1. Cs2MnTe2 in Ibam, -3% uniaxial strain along [010]: r2SCAN meta-GGA lattice constant a 8.105 Å, b 14.96 Å, unit-cell parameter c 7.278 Å, theoretical density 4.333 g/cc, average distance from each atom to its closest neighbor 3.196 Å, minimum distance from Mn to its nearest neighbors 2.780 Å [measured: Cs2MnTe2 (Ibam): a = 7.963, b = 15.198, c = 7.139 Å (crystal structure determination, on the paper's own axes)]